DFT results

| Crystal | Symmetry | System | Theory | Remark | Volume [Å³/atom] | expt. |
|---|---|---|---|---|---|---|
| tetragonal Pb2SnHgTe4 | P4/mmm, #123 | (110) plane strained biaxially by +4.5% | DFT (PBEsol) | - | 33.7 | - |
| monoclinic ZrGe2SiO8 | C2, #5 | - | MACE-MPA-0 (machine-learned potential) | - | 18.1 | - |
| ZnSiN2 | P3m1 | +1.5% biaxial strain in the (0001) plane | PET-OMat-S (machine-learned potential) | - | 11.0 | - |
| monoclinic WO2 | P21/c, #14 | - | r2SCAN meta-GGA | - | 9.9 | volume 11.09 Å³/atom (diffraction) |
| orthorhombic Ga4P2AsSb | Pmm2, #25 | - | GFN1-xTB (tight binding) | - | 24.3 | - |
| ScHf3Al12 | P4mm | -2% uniaxial strain along [001] | SevenNet-l3i5 (machine-learned potential) | - | 17.2 | - |
| CuPt-ordered In0.5Ga0.5Sb | - | -1% uniaxial deformation along [0001] | DFT (PBE) | - | 33.1 | - |
| monoclinic InGaAl2P4 | Pm, #6 | - | PBE+D4 | doubtful: the cell isn't fully relaxed | 21.5 | - |